DFT results

The (101) surface of V5Si3 [I4/mcm] was studied in PBEsol, where its work function equals 4.31 eV.
Within r2SCAN, inverse spinel MgIn2S4 [Imma, no. 74] is found to have a net moment of 0.00 μB/atom.
Mg6TiO8 [Fm-3m] was studied in r2SCAN+U, where its energy of formation equals -3.08 eV/atom.
An isolated Nb solute atom in monoclinic ordered Hf1.5Zr0.5N [C2/m, no. 12] was studied in r2SCAN, where its heat of solution of Nb equals 0.37 eV, its heat of solution of Nb at saturation equals 0.37 eV and its change of volume by one atom of Nb equals -4.6 Å³.
The P_S defect in monoclinic ordered AgGaSe0.5S1.5 [C2, no. 5] was studied in the study of a defect (r2SCAN, against HSE06's band edges), where its defect's formation energy in mid-gap, under the growth that favours it equals 0.93 eV and its defect's formation energy in mid-gap on its cheapest site, under the growth that favours it equals 0.93 eV.
Within r2SCAN+rVV10, trigonal Ag1 Bi4 Te7 [P-3m1, no. 164] is found to have an energy of formation of -0.21 eV/atom.
chalcopyrite MgSnAs2 was studied in the study of doping limits (r2SCAN+rVV10, against HSE06's band edges), where its n-type doping limit below the conduction-band bottom equals -0.20 eV and its p-type doping limit above the valence-band top equals 0.36 eV.
rhombohedral As2 Ge3 Se6 [R-3m, no. 166] was studied in r2SCAN+rVV10, where its volume equals 22.4 Å³/atom.
trigonal Au3 Rb1 Se2 [P-3m1, no. 164] was studied in r2SCAN, where its volume equals 29.7 Å³/atom. When it is measured, the volume is 28.17 Å³/atom (diffraction).
A (10-11)-oriented surface of rhombohedral Al1 Zn1 [R-3m, no. 166] was studied in r2SCAN, where its surface energy equals 0.79 J/m2.
Within r2SCAN, a (102)-oriented surface of tetragonal Bi1 Li1 Pd1 [I4mm, no. 107] is found to have a surface energy of 0.56 J/m2.
Within r2SCAN, monoclinic ordered CdSiAs1.5P0.5 [C2, no. 5] is found to have a net moment of 0.00 μB/atom.